## (11-20)-oriented Sc4C2SbTe surface (space group P-6m2, hexagonal), 6.9 Å slab
r2SCAN meta-GGA results
average nearest-neighbour interatomic distance: 2.340 angstrom
geometric slab thickness excluding atomic radii: 6.928 angstrom
shortest nearest-neighbor distance: 2.124 angstrom

## AlWO4 (space group C2/m, monoclinic), Sb substituting for W, site fraction 1/6
optB88-vdW results
remark: doubtful: it includes the strain energy of another functional's geometry
substitution energy: 4.45 eV

## Ga4Cu3La2Ge (space group P-4m2, tetragonal), neutral Ge-on-Cu antisite defect (4-fold site), 40-atom supercell, referenced to the pure elements
DFT (PBEsol) results
E_f: -0.28 eV

## ZrY5Sb6 (space group C2/m, monoclinic), neutral Zr-on-Y antisite defect (site 2 of 3), 36-atom supercell, referenced to the pure elements
PET-OMat-S (machine-learned potential) results
E_f: 1.37 eV

## ZnPtSr, (10-10)-cut slab, about 12 Å thick, orientation given in the ordered crystal's axes, with barium in place of the outermost strontium
r2SCAN meta-GGA results
DOS near EF (about ±0.2 eV): 0.257 states/eV per atom

## Sn3Si3N8 (space group Cc, monoclinic)
DFT (PBEsol) results
remark: doubtful: two programs disagree under PBEsol
formation energy from the elements: -0.42 eV per atom

## (11-20)-oriented VWZr2C4 surface (space group R3m, rhombohedral), 7.9 Å slab
N12 results
remark: doubtful: it includes the strain energy of another functional's geometry
E_surf: 2.89 J/m^2

## Hf2PbBaO6 (space group Imm2, orthorhombic)
HSE06 hybrid DFT results
theoretical max. energy gap near EF: 4.846 eV
theoretical electronic gap between occupied and empty levels: 4.846 eV

## SnGe3O8 (space group C2, monoclinic), Al substituting for Ge (site 2 of 2), site fraction 1/6
r2SCAN meta-GGA results
substitution energy: -0.93 eV

## PtNi2Cu3 (space group P3m1), (11-20) surface, 5.2 Å film
DFT (PBEsol) results
average nearest-neighbour interatomic distance: 2.404 angstrom
geometric slab thickness excluding atomic radii: 4.101 angstrom
shortest nearest-neighbor distance: 2.326 angstrom

## Cr3Si-type Mo3Si, Re substituting for Si, site fraction 1/8
r2SCAN meta-GGA results
a-axis lattice constant: 4.902 angstrom
average distance from the dopant site to its 12 nearest neighbors: 2.766 angstrom
change in average atomic volume: 1.072 %

## (1 0 1)-oriented NiNb4As surface (space group P4/mcc, tetragonal), 5.8 Å slab
HSE06 hybrid DFT results
theoretical VBM–CBM gap: 0.00 eV

## MnTa2 (space group I4/mmm, tetragonal)
MACE-MPA-0 (machine-learned potential) results
volume: 15.6 Å3/atom

## La3Y2Au3 (space group Immm), (010) surface, 8.0 Å film
r2SCAN meta-GGA results
workfunction: 3.16 eV

## TaTi3C2 (space group R-3m, rhombohedral), Ge substituting for C (next to 6 Ti), site fraction 1/8
PET-OMAD-S (machine-learned potential) results
substitution energy: 3.43 eV

## Zn2Cu7Y3 (space group C2/m, monoclinic)
DFT (PBEsol) results
DOS near EF (about ±0.4 eV): 0.569 states/eV per atom

## (11-20)-oriented FeMgRb2H6 surface (space group P-3m1, trigonal), 11.9 Å slab
HSE12s results
theoretical direct band gap: 2.885 eV

## (1 1 0)-oriented Ir2WTi3 surface (space group P4/mmm, tetragonal), 8.8 Å slab
r2SCAN meta-GGA results
average nearest-neighbour interatomic distance: 2.623 angstrom
geometric slab thickness excluding atomic radii: 6.772 angstrom
shortest nearest-neighbor distance: 2.523 angstrom

## Cs2RbNa15As6 (space group P31m)
r2SCAN meta-GGA results
volume: 29.9 Å3/atom

## InGa2TeSe2 (space group Cm), sheet, 1 layer
r2SCAN+D3(BJ) results
remark: doubtful
VBM depth below vacuum: 5.45 eV

## (0 0 1)-oriented ZrMgSb surface (space group I4/mmm, tetragonal), 22.1 Å slab
LDA (VWN) results
DOS near EF (about ±0.2 eV): 0.501 states/eV per atom

## AcCuTeO6 (space group P312), (11-20) surface, 7.8 Å film
r2SCAN meta-GGA results
electron affinity (EA): 6.37 eV

## TlFeO3 (space group R-3, rhombohedral)
DFT (PBEsol) results
remark: not the ground state
volume: 13.8 Å3/atom
measured: TlFeO3 (Pnma): volume 11.28 Å³/atom (diffraction)

## AlB2-type BaGa2 (space group P6/mmm), neutral Ba vacancy, 24-atom cell, Ba-rich
PET-MAD-S 1.6 (machine-learned potential) results
E_f: 3.18 eV

## La3Rh2In3 (space group P31m), neutral La-on-In antisite, 24-atom cell
r2SCAN meta-GGA results
DOS near EF (about ±0.4 eV): 0.700 states/eV per atom

## Cd2SnO4 (space group C2/m)
r2SCAN meta-GGA results
theoretical VBM–CBM gap: 1.03 eV

## Ge3Si13 (space group Pmm2, orthorhombic), neutral Li at an interstitial site, 32-atom simulation cell, Ge-rich chemical potentials
AM05 results
remark: doubtful: it includes the strain energy of another functional's geometry
E_f: 0.13 eV

## Fe5B2Si (space group I4/mcm), Mn substituting for Si, 1 in 4
r2SCAN meta-GGA results
a-axis lattice constant: 5.559 angstrom
c-axis length: 10.34 angstrom
average distance from the dopant site to its 10 nearest neighbors: 2.452 angstrom
change in average atomic volume: 1.397 %

## MgGeO3 ilmenite, Ru substituting for Ge, 12.5% Ru-doped
HSE06 hybrid DFT results
a-axis lattice constant: 4.966 angstrom
c-axis length: 13.75 angstrom
average distance from the dopant site to its 6 nearest neighbors: 1.979 angstrom
change in average atomic volume: 1.246 %

## DyAl3 (space group Pm-3m), (111) surface, 9.7 Å film
r2SCAN meta-GGA results
net magnetic moment μ: 1.25 μ_B/atom

## Cr2V3 (space group I4/mmm, tetragonal), W substituting for Cr, site fraction 1/10
MACE-MPA-0 (machine-learned potential) results
substitution energy: 0.37 eV

## HMnCl3 (space group P-1, triclinic), neutral vacancy on the Cl sublattice (site 1 of 3), 30-atom supercell
TASK results
remark: not the ground state
cell spin magnetic moment: 29 μ_B
maximum spin magnetic moment on a single atom: 4.629 μ_B